Simulation summary

Within r2SCAN+rVV10, a sheet of gray As (R-3m) (1 layer) is found to have an ionisation energy of 5.6 eV.
Within GGA-PBE, CrGe3La (P63/mmc, no. 194) is found to have a density of states N(E) averaged over approximately E_F ± 0.4 eV of 0.398 states/eV per atom, a spin polarization around the Fermi energy of -15.86 % and a largest local magnetic moment (spin contribution) of 1.473 μB. When it is measured, the ordered moment is 1.22 μB (hexagonal BaNiO3-type, for Cr, neutron diffraction).